DFT results

InNaO8W2 [P2] | PET-OMAD-S+D3(BJ) (machine-learned potential) | volume: 11.9 Å³ per atom [measured: InNaO8W2 (P2/c): volume 12.27 Å³/atom (diffraction)]
GeHfSiV [Cm] | DFT (PBEsol) | density: 8.904 g/cm³ | mean distance to the nearest neighbour: 2.532 Å | lattice constant a: 4.529 Å | lattice constant b: 3.642 Å | lattice constant c: 7.466 Å | β of the conventional cell: 90.43 °